First-principles data

With r2SCAN, we obtain for hexagonal La2O3 (P-3m1) (+2.4% biaxial strain in the (0001) plane, other dimensions held) a calculated band gap of 4.04 eV. In experiments on unstrained La2O3 (P-3m1), the band gap is 6.0 eV (approximate). With r2SCAN, we obtain for the niobium carbide NbC (P63/mmc) (on the lattice of NbN) a resistivity from phonons at 300 K (in the basal plane) of 53.53 μΩ cm, a resistivity from phonons at 300 K (along c) of 34.76 μΩ cm, an electron-phonon coupling constant λ of 1.404 and an electrons' mean free path at 300 K of 2.039 nm. As measured, unstrained NbC (Fm-3m) has an electron–phonon coupling constant of 0.72. As measured, unstrained NbC (cubic (A1), Fm-3m) has a resistivity of 35 μΩ cm. With PBEsol, we obtain for ceria (CeO2) (Fm-3m) (+2.25% biaxial strain in the (001) plane, other dimensions held) a hole mass (harmonic mean over directions) of 1.434 m_e, an energy relative to the unstrained cell of 17.26 meV/atom and a mean in-plane stress, positive in tension of 9.512 GPa. With LDA, we obtain for Sn3SiO8 (Immm) an electron effective mass of 0.24 m_e. Calculations on the aluminum antimonide AlSb (F-43m) (+1.5% biaxial strain in the (001) plane) with PBE+SOC yield an energy relative to the unstrained cell of 3.187 meV/atom and a mean in-plane stress, positive in tension of 1.123 GPa. With PBEsol, we obtain for rock-salt YSe (Fm-3m) a volume of 23.0 Å³/atom. In experiments on YSe (Fm-3m), the volume is 23.76 Å³/atom (diffraction). With LDA, we obtain for cubic Rb2Se (remark: doubtful) a hole mass (harmonic mean over directions) of 2.263 m_e. With HSE06@PBE, we obtain for LiBSiO4 (I-4) (+0.8% biaxial strain in the (001) plane) a calculated smallest direct gap of 8.921 eV. With PBEsol, we obtain for the Ba-Bi compound BaBi3 (Pm-3m) (remark: without LO-TO splitting) a highest zone-center phonon of 113 cm-1. With PET-OMAD-S (machine-learned potential), we obtain for the lithium thallium selenide LiTlSe2 (I-42d) (remark: without LO-TO splitting) a highest zone-center phonon of 358 cm-1. Calculations on zinc blende BeTe with r2SCAN yield a volume of 22.6 Å³/atom. With PBEsol, we obtain for c-BN (+1% biaxial strain in the (001) plane) a volume of 6.0 Å³/atom. As measured, unstrained BN (F-43m) has a volume of 5.91 Å³/atom (diffraction). With PBE, we obtain for the zirconium nitride ZrN (Fm-3m) (on the lattice of ZrC) a density of states within about 0.2 eV of the Fermi level of 0.359 states/eV per atom, a mean Fermi velocity of 9.637 10⁵ m/s, a Drude plasma energy (mean over directions) of 8.394 eV and a resistivity times mean free path, ρλ (mean over directions) of 6.900 10⁻¹⁶ Ω m². Experimentally, ZrN (Fm-3m) has a plasma energy of 8.07 eV (film, 295 K, Drude-Lorentz fit to published optical spectra). With SevenNet-0 (machine-learned potential), we obtain for Os (P63/mmc) (-1.6% biaxial strain in the (0001) plane) a volume of 14.3 Å³/atom. In experiments on unstrained Os (P63/mmc), the volume is 13.99 Å³/atom (diffraction). Calculations on HfPtSi (F-43m) with PBEsol yield a formation energy of -1.04 eV/atom. With PW91, we obtain for NbMoCo6 (P-6m2) a density of states within about 0.2 eV of the Fermi level of 0.972 states/eV per atom. With PBE, we obtain for palladinite (PdO) (at 10 GPa) a lowest optical phonon at the zone centre (negative if imaginary) of 153.3 cm⁻¹. With PBEsol, we obtain for ordered K0.5Na0.5F (P4/mmm) (remark: doubtful: the cell and its end members may not have kept one structure) an energy of mixing from NaF and KF in the Fm-3m structure of 74.12 meV/atom. With PBEsol, we obtain for ordered Ga0.5Al0.5N (R-3m) a bulk modulus of 248 GPa. With r2SCAN, we obtain for the Pt-Cu-Al compound PtCuAl2 (P3m1) a lowest optical phonon at the zone centre (negative if imaginary) of 80.22 cm⁻¹. Calculations on AlBN2 (P3m1) (+1.2% biaxial strain in the (10-10) plane) with AM05 yield an energy relative to the unstrained cell of 4.226 meV/atom and a mean in-plane stress, positive in tension of 6.688 GPa. With PBEsol, we obtain for the Nb-V-Ir compound NbVIr6 (Fm-3m) a density of states within about 0.4 eV of the Fermi level of 0.558 states/eV per atom, a shear modulus (Hill average) of 231.1 GPa, a Young's modulus (Hill average) of 568.5 GPa, a highest zone-centre vibration of the computed cell of 227.7 cm⁻¹, an energy of mixing from NbIr3 and VIr3 in the Pm-3m structure of 18.82 meV/atom and a Poisson's ratio (Hill average) of 0.230. With PBE, we obtain for HfZrCAs (P4/mmm) a formation energy of -0.56 eV/atom. With PET-OMat-S (machine-learned potential), we obtain for the Ti-Cu-Al compound Ti2CuAl (I4/mmm) (remark: without LO-TO splitting) a highest zone-center phonon of 355 cm-1.